We ran DFT-PBEsol on Sr3NiIrO6 [R-3c] and found that its V/N is 13.2 Å^3/atom.
When CuPb₃O₄ [No. 42] is calculated with rev-vdW-DF2, the V/N is 19.2 Å^3/atom.
We ran DFT-PBE on CuAu-ordered Ga₀.₅Al₀.₅N (-0.5% biaxial strain in the (110) plane) and found that its V/N is 11.1 Å^3/atom.
We ran DFT-PBEsol on AlGaO₃ [No. 161] and found that its V/N is 9.1 Å^3/atom.
We ran SevenNet-0+D3(BJ) (machine-learned potential) on NaLiTa₂O₆ [No. 25] and found that its V/N is 12.5 Å^3/atom.
When FeSi [F-43m] is calculated with DFT-PBE, the V/N is 17.6 Å^3/atom.
We ran CHGNet 0.3.0 (machine-learned potential) on Li8CoO6 [P63cm] (+2% uniaxial strain along [0001]) and found that its V/N is 9.7 Å^3/atom.
We ran MEAM (force field) on Pt₃Cu [No. 47] (-1.2% uniaxial strain along [001]) and found that its V/N is 14.4 Å^3/atom.
We ran MACE-MPA-0 (machine-learned potential) on HfZrRuN₃ [No. 164] and found that its V/N is 11.4 Å^3/atom.
When wurtzite MgSe is calculated with MACE-MPA-0+D3(BJ) (machine-learned potential), the V/N is 26.1 Å^3/atom.
When sphalerite ZnTe is calculated with DFT-PBEsol, the V/N is 27.9 Å^3/atom. Experiment gives it a volume of 28.22 Å³/atom (diffraction).
We ran DFT-PBE on NbGe2 [Cmcm] and found that its V/N is 17.0 Å^3/atom.
When LaFeSi [No. 129] (-4.5% uniaxial strain along [001]) is calculated with DFT-PBEsol, the V/N is 18.6 Å^3/atom.
We ran rev-vdW-DF2 on ordered GeS₀.₂₅Se₀.₇₅ [No. 6] (+2% biaxial strain in the (001) plane) and found that its V/N is 23.7 Å^3/atom.
When Ti₄Pt₃NiGe₄ [No. 160] (+1.5% biaxial strain in the (0001) plane) is calculated with PET-OMat-S (machine-learned potential), the V/N is 17.6 Å^3/atom.
We ran DFT (LDA) on CsYO₂ [No. 99] and found that its V/N is 20.1 Å^3/atom.
We ran DFT-PBEsol on Bi₃AlO₆ [No. 44] and found that its V/N is 14.3 Å^3/atom.
When Zn₃B₂VO₈ [No. 26] is calculated with PBE+U, the V/N is 10.1 Å^3/atom.
When Cd₆Se₅Te [No. 8] (+0.8% biaxial strain in the (100) plane) is calculated with DFT (LDA), the V/N is 28.4 Å^3/atom.
We ran vdW-DF on Cd2SSe [R3m] (+0.5% biaxial strain in the (0001) plane) and found that its V/N is 30.0 Å^3/atom.
When KSr₂V₃O₁₀ [No. 123] is calculated with PBE+U, the V/N is 13.2 Å^3/atom.
When In₂CTe [No. 160] (+1% biaxial strain in the (0001) plane) is calculated with PET-MAD-S 1.6 (machine-learned potential), the V/N is 25.1 Å^3/atom.
We ran PET-OMat-S (machine-learned potential) on ScCuMn₂S₄ [No. 123] and found that its V/N is 16.0 Å^3/atom.
We ran DFT-PBE on HfNbN2 [I41/amd] and found that its V/N is 11.2 Å^3/atom.
When Ta₂VSi₆ [No. 21] is calculated with MACE-MPA-0 (machine-learned potential), the V/N is 14.0 Å^3/atom.
When SiO₂ [No. 182] is calculated with non-SCC DFTB (tight binding), the V/N is 14.7 Å^3/atom. Experiment gives SiO2 (P3221) a volume of 12.55 Å³/atom (diffraction).
We ran DFT-PBE on In₃Al₂As₂Sb₃ [No. 44] and found that its V/N is 31.1 Å^3/atom.
We ran GFN1-xTB (tight binding) on wurtzite GaN [No. 186] (-1% biaxial strain in the (0001) plane) and found that its V/N is 12.8 Å^3/atom. As measured, unstrained GaN (P63mc) has a volume of 11.52 Å³/atom (diffraction).
When Co₂NiSi₆ [No. 164] (at 8 GPa) is calculated with SevenNet-0 (machine-learned potential), the V/N is 12.4 Å^3/atom.
We ran PET-OMat-S (machine-learned potential) on Ag3CuIn8 [C222] (-0.8% uniaxial strain along [100]) and found that its V/N is 22.6 Å^3/atom.
When CoCu3Al5 [P2/m] is calculated with EAM (force field), the V/N is 16.7 Å^3/atom.
When Pb₂HfTiO₆ [No. 160] is calculated with SevenNet-0 (machine-learned potential), the V/N is 13.7 Å^3/atom.